First-principles data

Hf4TiSSe9 (P3m1) | sX-LDA | calculated direct band gap: 0.792 eV
hexagonal CaPdO$_3$ (P6$_3$mc, #186) | hybrid DFT (HSE06) | calculated direct band gap: 3.627 eV | m$_h$* (harmonic average over directions): 1.995 m_0
Pb2HfTiO6 (P4/mmm) | evGW0@r2SCAN | calculated direct band gap: 2.679 eV
Ba2SeTe (P4/nmm) | DD-PBE0 | calculated direct band gap: 2.519 eV
Cs2CdPH (P21/m) | DFT (PBEsol) | calculated direct band gap: 1.605 eV
orthorhombic CaTeF$_6$ (Immm, #71), in the unit cell of SrTeF$_6$ | DFT (PBEsol) | calculated direct band gap: 4.361 eV
tetragonal CdZn$_3$Te$_4$ (I-42m, #121) | vdW-DF3-opt1 | calculated direct band gap: 0.983 eV
Cs2RbLaF6 (Fm-3m) | mBJ | calculated direct band gap: 6.837 eV
SbCl5 (P63/mmc), at 0.5 GPa | vdW-DF-cx | calculated direct band gap: 1.704 eV
rhombohedral TiNBr (R-3m, #166), ε$_{biax}$ = +1.5% in the (0001) plane | GW (G₀W₀@HSE06) | calculated direct band gap: 2.611 eV
rhombohedral Al$_4$BP$_5$ (R3m, #160) | hybrid DFT (HSE06) | calculated direct band gap: 1.881 eV | m$_h$* (harmonic average over directions): 0.351 m_0
rhombohedral V$_2$Mn$_3$CoGe$_2$ (R3m, #160) | hybrid DFT (HSE06) (remark: doubtful) | calculated direct band gap: 1.204 eV
BaCu2Se2 (Pnma), +3% biaxial strain in the (001) plane | GLLB-SC | calculated direct band gap: 1.589 eV; vs measured: unstrained BaCu2Se2 (Pnma): band gap 1.63 eV (diffuse reflectance)
Tl2GeSe3 (P-1), -0.75% biaxial strain in the (001) plane | DFT (PBEsol) | calculated direct band gap: 0.958 eV; vs measured: unstrained Tl2GeSe3 (triclinic, P-1): band gap 1.7 eV
Cl (Cmce), +2.25% uniaxial strain along [100] | MGGAC | calculated direct band gap: 3.598 eV
orthorhombic CO$_2$ (Pnma, #62), at a pressure of 2 GPa | HSE06+D3 | calculated direct band gap: 8.623 eV
NaRbLa2O4 (P-6m2) | evGW@r2SCAN | calculated direct band gap: 6.218 eV
tetragonal BaZnO$_2$ (P4/nmm, #129) | r2SCAN0 | calculated direct band gap: 5.232 eV
orthorhombic Sc$_2$LiAgTe$_4$ (Ima2, #46) | hybrid DFT (HSE06) | calculated direct band gap: 1.099 eV | m$_h$* (harmonic average over directions): 0.471 m_0
rhombohedral HgZn$_6$Se$_7$ (R3m, #160) | hybrid DFT (HSE06) | calculated direct band gap: 1.319 eV
monoclinic Nb$_2$Br$_7$Cl (Cm, #8) | PBE0-1/3 | calculated direct band gap: 3.137 eV
rhombohedral Cd$_3$Mg$_2$Se$_4$Te (R3m, #160) | hybrid DFT (HSE06) | calculated direct band gap: 1.151 eV | m$_h$* (harmonic average over directions): 0.360 m_0
monoclinic C$_7$H$_5$P (Pc, #7) | rMS-RPBEl | calculated direct band gap: 3.477 eV
AlO (Imm2), -2% biaxial strain in the (010) plane | PBE0 | calculated direct band gap: 3.866 eV
monoclinic Li$_6$Pb$_4$TaNbN$_8$ (C2, #5), in the unit cell of Li$_6$Ba$_4$TaNbN$_8$ | hybrid DFT (HSE06) | calculated direct band gap: 1.999 eV | median photon energy of the optical transitions: 5.049 eV
monoclinic K$_3$Ag$_2$AuAs$_2$ (C2/m, #12), ε$_{biax}$ = -1.2% in the (001) plane | DFT (PBEsol) | calculated direct band gap: 0.763 eV
SrTa2Sb2O11 (Cm) | hybrid DFT (HSE06) | calculated direct band gap: 3.831 eV
tetragonal Ba$_2$Lu$_2$O$_5$ (P4/mmm, #123) | DFT-LDA | calculated direct band gap: 1.943 eV
tetragonal Sr$_2$Cu$_2$ZnO$_2$S$_2$ (I4/mmm, #139) | hybrid DFT (HSE06) | calculated direct band gap: 2.373 eV
monoclinic Cs$_2$CoSeSF (Cm, #8), +2% axial strain in the [11-20] direction | hybrid DFT (HSE06) | calculated direct band gap: 1.962 eV | E(ε) − E(0): 2.155 meV per atom | uniaxial normal stress (compression negative): 1.468 GPa
monoclinic SiF$_4$ (C2/c, #15) | DD-r2SCANH | calculated direct band gap: 15.49 eV
rhombohedral CuCPS (R3m, #160) | hybrid DFT (HSE06) | calculated direct band gap: 2.827 eV